Calculated properties

PET-OMAD-S (machine-learned potential) gives InAlBi2 [Pmmm] a volume per atom of 27.1 A^3/atom.
DFT (PBEsol) gives SnZn2S3 [P3m1] a volume per atom of 22.7 A^3/atom.
r2SCAN+D3(BJ)-ATM gives NbWHf2O8 [Cm] a volume per atom of 12.9 A^3/atom.
PET-OMAD-S (machine-learned potential) predicts that Cd4S3Se [R-3m] (under 1.5 GPa) has a volume per atom of 20.0 A^3/atom.
PBE+D3(BJ) predicts that NbWMoS6 [Cm] has a volume per atom of 17.5 A^3/atom.
DFT (PBEsol) predicts that RuCoIrPtSi8 [Pmm2] has a volume per atom of 14.5 A^3/atom.
DFT (PBEsol) gives PbSn2Se3 [P-3m1] (-1.5% uniaxial strain along [0001]) a volume per atom of 26.9 A^3/atom.
DFT (PBE) gives CaHfPd4P4 [C2/m] (uniaxially strained by +2% along [010]) a volume per atom of 16.9 A^3/atom.
optB88-vdW predicts that 1T-TiSe2 (under 3 GPa) has a volume per atom of 21.2 A^3/atom. As measured, TiSe2 (P-3m1) at ambient pressure has a volume of 21.80 Å³/atom (diffraction).
GFN1-xTB (tight binding) predicts that Ga3AlO6 [Cm] (-1.5% (001) biaxial strain) has a volume per atom of 10.8 A^3/atom.
GFN1-xTB (tight binding) predicts that SiGe [P63/mmc] has a volume per atom of 18.6 A^3/atom.
PET-MAD-S 1.6+D3(BJ) (machine-learned potential) gives Sc3InN4 [Pmmm] a volume per atom of 11.5 A^3/atom.
DFT (PBE) predicts that CaPbHfTiO6 [I-4] has a volume per atom of 12.9 A^3/atom.
SevenNet-l3i5 (machine-learned potential) predicts that GaB3As2Sb2 [P3m1] (+1.6% uniaxial strain along [0001]) has a volume per atom of 18.1 A^3/atom.
GFN1-xTB (tight binding) predicts that InAl3P2As2 [Pmm2] has a volume per atom of 22.6 A^3/atom.
PET-OMAD-S (machine-learned potential) predicts that IrAl3 [R-3m] (uniaxially strained by -1.6% along [1-100]) has a volume per atom of 15.1 A^3/atom.
PET-OMat-S (machine-learned potential) predicts that CaCu5 [P6/mmm] has a volume per atom of 15.1 A^3/atom.
MACE-MPA-0 (machine-learned potential) predicts that C15 NaPt2 [Fd-3m] (at 2.5 GPa) has a volume per atom of 17.5 A^3/atom. Measurements on NaPt2 (Fd-3m) at ambient pressure find a volume of 17.45 Å³/atom (diffraction).
DFT (PBEsol) predicts that CoFe3 [P4/mmm] has a volume per atom of 11.0 A^3/atom.
CHGNet 0.3.0 (machine-learned potential) gives beta-Si3N4 (uniaxially strained by +2.4% along [1-100]) a volume per atom of 10.7 A^3/atom. Experimentally, unstrained Si3N4 (P63/m) has a volume of 10.40 Å³/atom (295 K, diffraction).
MACE-MPA-0 (machine-learned potential) predicts that La2TiAlSe6 [P4/mmm] has a volume per atom of 24.1 A^3/atom.
r2SCAN+rVV10 gives NiSi2 [Fm-3m] a volume per atom of 12.9 A^3/atom. As measured, NiSi2 (Fm-3m) has a volume of 13.17 Å³/atom (diffraction).
PET-OMAD-S (machine-learned potential) gives In3Al3N5P [P3m1] (+0.8% (0001) biaxial strain) a volume per atom of 14.1 A^3/atom.
PET-OMAD-S (machine-learned potential) predicts that BiSbO4 [P-4m2] (under 10 GPa) has a volume per atom of 11.9 A^3/atom. Measurements on BiSbO4 (C2/c) at ambient pressure find a volume of 12.86 Å³/atom (293 K, diffraction).
PET-OMAD-S (machine-learned potential) predicts that bcc Cs has a volume per atom of 109.1 A^3/atom. As measured, Cs (Im-3m) has a volume of 111.66 Å³/atom (78 K, diffraction).
vdW-DF2 predicts that Ag2Sb2S3Te3 [Cm] has a volume per atom of 33.3 A^3/atom.
WC gives antifluorite K2Te a volume per atom of 44.6 A^3/atom. Experimentally, it has a volume of 46.50 Å³/atom (diffraction).
DFT-LDA predicts that MgZn2PAs [P3m1] has a volume per atom of 17.3 A^3/atom.
DFT (PBE) predicts that W3SO12 [Pmmm] has a volume per atom of 12.7 A^3/atom.
DFT (PBE) predicts that B2 MgPd has a volume per atom of 16.3 A^3/atom. As measured, it has a volume of 15.19 Å³/atom (diffraction).
GFN1-xTB (tight binding) gives CrTi2VC4 [C2/m] (-1.6% (100) biaxial strain) a volume per atom of 8.5 A^3/atom.
DFT (PBEsol) predicts that TiNb [Pmmn] has a volume per atom of 17.2 A^3/atom.